First-principles data

We ran HSE06 on triclinic Cu2 Hf1 S1 Se2 in P1̄ and found that its theoretical widest band gap in the vicinity of the Fermi level is 1.542 eV and its theoretical energy gap between occupied and unoccupied states is 1.542 eV.

When neutral interstitial oxygen (Oᵢ) in monoclinic Ga2 In1 P3 in P2 (24-atom simulation cell) is calculated with HSE06, the theoretical widest band gap in the vicinity of the Fermi level is 2.028 eV and the theoretical energy gap between occupied and unoccupied states is 2.028 eV.

We ran sX-LDA on an antimony atom occupying a hafnium lattice site (Sb_Hf) (next to 6 S) in a sheet of Hf2 S5 Se1 Ti1 (25% Sb doping) (remark: doubtful: the k-mesh, or the interpolation on it, may be too coarse) and found that its theoretical widest band gap in the vicinity of the Fermi level is 0.457 eV, its total spin magnetic moment of the cell is 0.000 Bohr magnetons and its max. atomic spin moment ms is 0.000 Bohr magnetons.

When undoped Cd1 O6 Sr2 Te1 (P21/c) is measured, the band gap is 3.8 eV (powder, diffuse reflectance). We ran RS-DDH+SOC on a neutral oxygen monovacancy (V_O) (3-fold site) in monoclinic Cd1 O6 Sr2 Te1 in C2/m (30-atom simulation cell) and found that its theoretical widest band gap in the vicinity of the Fermi level is 3.077 eV and its theoretical energy gap between occupied and unoccupied states is 3.077 eV.

When undoped Cu2HgGeS4 (high-temperature orthorhombic, Pmn21) is measured, the band gap is 1.6 eV. We ran PBEsol on a selenium atom occupying a germanium lattice site (Se_Ge) in stannite-type Cu₂HgGeS₄ (1/5 substitution) and found that its theoretical widest band gap in the vicinity of the Fermi level is 0.332 eV and its theoretical energy gap between occupied and unoccupied states is 0.332 eV.

When a phosphorus atom occupying a sulfur lattice site (P_S) (site 2 of 2) in rhombohedral Cs1 S2 Sc1 in R3m (1/14 substitution) is calculated with r2SCAN, the theoretical widest band gap in the vicinity of the Fermi level is 1.112 eV and the theoretical energy gap between occupied and unoccupied states is 0.455 eV.

Measurements on undoped SrTiO3 (Pm-3m) find a band gap of 3.2 eV (298 K). When a neutral titanium antisite on the strontium site (Ti_Sr) in cubic strontium titanate (40-atom simulation cell) is calculated with GW (G0W0@HSE06) (remark: doubtful: the cell's symmetry or starting geometry may have kept it from a lower structure), the theoretical widest band gap in the vicinity of the Fermi level is 1.582 eV and the theoretical energy gap between occupied and unoccupied states is 1.582 eV.

We ran DD-r²SCANH on a neutral zinc antisite on the sulfur site (Zn_S) (site 1 of 6) in trigonal Cd1 S6 Se2 Zn7 in P3m1 (48-atom simulation cell) and found that its theoretical widest band gap in the vicinity of the Fermi level is 1.389 eV.

We ran HSE06 on a neutral nitrogen monovacancy (V_N) (site 4 of 8) in monoclinic Al5 In1 N8 Sc2 in Pm (32-atom simulation cell) (remark: doubtful: the run may have ended in a false, metastable or unconverged electronic or spin state) and found that its theoretical widest band gap in the vicinity of the Fermi level is 1.881 eV, its theoretical energy gap between occupied and unoccupied states is 0.000 eV, its total spin magnetic moment of the cell is 0.000 Bohr magnetons and its max. atomic spin moment ms is 0.000 Bohr magnetons.

When a neutral P vacancy in MgBe2P2 in P-3m1 (45-atom cell) is calculated with r2SCAN, the theoretical widest band gap in the vicinity of the Fermi level is 1.452 eV and the theoretical energy gap between occupied and unoccupied states is 0.000 eV.

As measured, GaP0.75As0.25 (alloy, F-43m) has a band gap of 2.12 eV (300 K, indirect, single-crystal epitaxial film, optical measurement). When monoclinic ordered GaP₀.₇₅As₀.₂₅ in Pm is calculated with mBEEF, the theoretical widest band gap in the vicinity of the Fermi level is 1.824 eV and the theoretical energy gap between occupied and unoccupied states is 1.824 eV.

We ran r²SCAN+D3(BJ) on orthorhombic BeSiN2 in Pna21 and found that its theoretical widest band gap in the vicinity of the Fermi level is 5.792 eV and its theoretical energy gap between occupied and unoccupied states is 5.792 eV.

When a bismuth atom occupying a germanium lattice site (Bi_Ge) (site 1 of 4) in trigonal Ge2 Si1 in P3̄m1 (1/24 substitution) is calculated with MS-B86bl, the theoretical widest band gap in the vicinity of the Fermi level is 0.403 eV and the theoretical energy gap between occupied and unoccupied states is 0.000 eV.

When ZnSb2Te in R3m is calculated with HSE06+D3(BJ), the theoretical widest band gap in the vicinity of the Fermi level is 0.271 eV and the theoretical energy gap between occupied and unoccupied states is 0.271 eV.

When a cadmium atom occupying a chromium lattice site (Cd_Cr) in monoclinic Cr1 F5 Mn1 in C2/c (25% Cd doping) is calculated with LC-ωPBE (remark: doubtful), the theoretical widest band gap in the vicinity of the Fermi level is 3.919 eV and the theoretical energy gap between occupied and unoccupied states is 3.919 eV.

In the lab, undoped Li2O (Fm-3m) shows a band gap of 8.0 eV. When a sulfur atom occupying an oxygen lattice site (S_O) in tetragonal lithium oxide in P4₂/mnm (1/8 substitution) is calculated with PBE0, the theoretical widest band gap in the vicinity of the Fermi level is 4.984 eV and the theoretical energy gap between occupied and unoccupied states is 4.984 eV.

Measurements on undoped SnS2 (CdI2 type, P-3m1) find a band gap of 2.22 eV (single crystal, 300 K, indirect, allowed transitions, optical absorption). When an iodine atom occupying a sulfur lattice site (I_S) in cubic tin disulfide in Fd3̄m (1/32 substitution) is calculated with HSE06, the theoretical widest band gap in the vicinity of the Fermi level is 1.951 eV and the theoretical energy gap between occupied and unoccupied states is 0.000 eV.

We ran HSE12 on a fluorine atom occupying an oxygen lattice site (F_O) (next to 1 B and 1 P) in trigonal barium borophosphate in P3₁21 (1/15 substitution) and found that its theoretical widest band gap in the vicinity of the Fermi level is 3.905 eV, its theoretical energy gap between occupied and unoccupied states is 3.228 eV, its total spin magnetic moment of the cell is 1 Bohr magnetons and its max. atomic spin moment ms is 0.317 Bohr magnetons.

We ran mBEEF on a sulfur atom occupying an arsenic lattice site (S_As) in orthorhombic As2 Ga3 In1 P2 in Amm2 (1/8 substitution) and found that its theoretical widest band gap in the vicinity of the Fermi level is 0.844 eV and its theoretical energy gap between occupied and unoccupied states is 0.000 eV.

We ran r2SCAN on a neutral tellurium self-interstitial (Teᵢ) in monoclinic Pb7 Se4 Te3 in Cm (42-atom simulation cell) and found that its theoretical widest band gap in the vicinity of the Fermi level is 0.638 eV and its theoretical energy gap between occupied and unoccupied states is 0.638 eV.

When monoclinic Ag1 Au1 K4 P2 in C2/m is calculated with B1WC, the theoretical widest band gap in the vicinity of the Fermi level is 1.778 eV and the theoretical energy gap between occupied and unoccupied states is 1.778 eV.

Experiment gives MgMoO4 (C2/m) an optical gap of 4.97 eV (the energy at which the edge's Urbach tails converge, from 100 to 500 K, by optical absorption, on a single crystal). When Ga substituting for Mg (site 1 of 2) in beta-MgMoO4 in C2/m (1 in 8) is calculated with optB86b-vdW, the theoretical widest band gap in the vicinity of the Fermi level is 3.464 eV and the theoretical energy gap between occupied and unoccupied states is 0.000 eV.

We ran HSE06 on a neutral sulfur monovacancy (V_S) (site 1 of 2) in rhombohedral Cd6 S4 Se1 Te1 in R3 (24-atom simulation cell) and found that its theoretical widest band gap in the vicinity of the Fermi level is 1.851 eV and its theoretical energy gap between occupied and unoccupied states is 1.851 eV.

When a neutral carbon self-interstitial (Cᵢ) in monoclinic rubidium rhodizonate in C2/m (28-atom simulation cell) is calculated with MN12-SX (remark: doubtful), the theoretical widest band gap in the vicinity of the Fermi level is 0.917 eV.

When a neutral oxygen monovacancy (V_O) (next to 2 Sc and 1 Ta) in monoclinic Al1 O8 Sc1 Ta2 in P2/m (24-atom simulation cell) is calculated with HISS (remark: doubtful: the moment doesn't fit the electron count, so bands are partly filled on this k-mesh), the theoretical widest band gap in the vicinity of the Fermi level is 2.644 eV, the theoretical energy gap between occupied and unoccupied states is 0.000 eV, the total spin magnetic moment of the cell is 1 Bohr magnetons and the max. atomic spin moment ms is 0.145 Bohr magnetons.

When an aluminum atom occupying an iron lattice site (Al_Fe) (site 1 of 2) in monoclinic Cs6 Fe2 O5 in Cm (1/4 substitution) is calculated with SCAN0 (remark: doubtful), the theoretical widest band gap in the vicinity of the Fermi level is 2.120 eV.

We ran r²SCAN+D3(BJ) on a neutral O vacancy (site 1 of 4) in Sc3GaO6 in Cmc21 (40-atom cell) and found that its theoretical widest band gap in the vicinity of the Fermi level is 2.657 eV and its theoretical energy gap between occupied and unoccupied states is 2.657 eV.

When an arsenic atom occupying a phosphorus lattice site (As_P) in trigonal N1 O1 P1 in P3₂ (1/18 substitution) is calculated with HSE06, the theoretical widest band gap in the vicinity of the Fermi level is 6.059 eV and the theoretical energy gap between occupied and unoccupied states is 6.059 eV.

We ran PBE0 on La substituting for Ti in ilmenite NiTiO3 in R-3 (1 in 8) (remark: not the ground state) and found that its theoretical widest band gap in the vicinity of the Fermi level is 3.571 eV, its theoretical energy gap between occupied and unoccupied states is 0.000 eV, its total spin magnetic moment of the cell is 15 Bohr magnetons and its max. atomic spin moment ms is 1.731 Bohr magnetons.

We ran PBEsol on a neutral F vacancy (site 1 of 2) in post-perovskite NaZnF3 in Cmcm (30-atom cell) and found that its theoretical widest band gap in the vicinity of the Fermi level is 2.822 eV and its theoretical energy gap between occupied and unoccupied states is 0.000 eV.

Experiment gives V2O5 (Pmmn) a band gap of 2.23 eV. We ran HSE06+D3(BJ) on beta-vanadium pentoxide in P2₁/m and found that its theoretical widest band gap in the vicinity of the Fermi level is 2.899 eV and its theoretical energy gap between occupied and unoccupied states is 2.899 eV.

When a neutral tin antisite on the silicon site (Sn_Si) (site 4 of 4) in triclinic ordered Sn₀.₂₅Si₀.₂₅Ge₀.₅ in P1 (32-atom simulation cell) is calculated with HSE06, the theoretical widest band gap in the vicinity of the Fermi level is 0.651 eV and the theoretical energy gap between occupied and unoccupied states is 0.651 eV.